Mg6Ni3Mn2O12 (No. 5)
functional: r2SCAN+U
cell volume per atom: 9.7 A^3/atom

ScAl5N4 (P3m1)
functional: r2SCAN
cell volume per atom: 12.6 A^3/atom

CuNOF4 (No. 108)
functional: r2SCAN+rVV10
cell volume per atom: 12.9 A^3/atom

GePH (No. 160)
functional: HSE06+D3
cell volume per atom: 17.4 A^3/atom

CsTlCu2Ge2Se6 (No. 103)
functional: HSE06
cell volume per atom: 30.0 A^3/atom

Ba3GeO (Pm-3m)
functional: r2SCAN+rVV10
cell volume per atom: 30.6 A^3/atom

ZrMo6O20 (No. 2)
functional: rev-vdW-DF2
cell volume per atom: 14.8 A^3/atom

TlLa2NbMo2O12 (P-1)
functional: r2SCAN
cell volume per atom: 15.2 A^3/atom

BiSb (bismuth antimonide) (No. 44)
functional: r2SCAN+rVV10
cell volume per atom: 33.0 A^3/atom

CoGa4 (No. 166)
functional: r2SCAN
cell volume per atom: 16.6 A^3/atom

AgAuInSb (P3m1)
functional: r2SCAN
cell volume per atom: 23.1 A^3/atom

GaSiAsSe (R3m)
functional: vdW-DF3-opt2
cell volume per atom: 23.8 A^3/atom

CaAs2O6 (No. 162)
functional: r2SCAN
cell volume per atom: 11.5 A^3/atom

Na4CdP2 (No. 31)
functional: r2SCAN+rVV10
cell volume per atom: 24.3 A^3/atom

ZnGa2SnP4 (No. 7)
functional: HSE06+D3
cell volume per atom: 20.8 A^3/atom

Zn2SnN3 (No. 36)
functional: r2SCAN+rVV10
cell volume per atom: 12.8 A^3/atom

K2CoPt2S4 (No. 12)
functional: r2SCAN
cell volume per atom: 23.3 A^3/atom

CeTiN2 (No. 166)
functional: r2SCAN
cell volume per atom: 12.1 A^3/atom

TlGaTe2 (I4/mcm)
functional: r2SCAN+rVV10
cell volume per atom: 30.6 A^3/atom
experiment: volume = 30.48 Å³/atom (diffraction)

Ti2W (No. 164)
functional: r2SCAN
cell volume per atom: 16.3 A^3/atom

Ba2CuO3 (No. 71)
functional: r2SCANh
cell volume per atom: 16.9 A^3/atom

Cu2CdSnSe3S (No. 8)
functional: r2SCAN
cell volume per atom: 23.6 A^3/atom

TlNpO4 (No. 14)
functional: r2SCAN
cell volume per atom: 16.9 A^3/atom

VSi2 (vanadium disilicide) (No. 70)
functional: r2SCAN
cell volume per atom: 12.5 A^3/atom
experiment: VSi2 (P6422): volume = 12.82 Å³/atom (diffraction)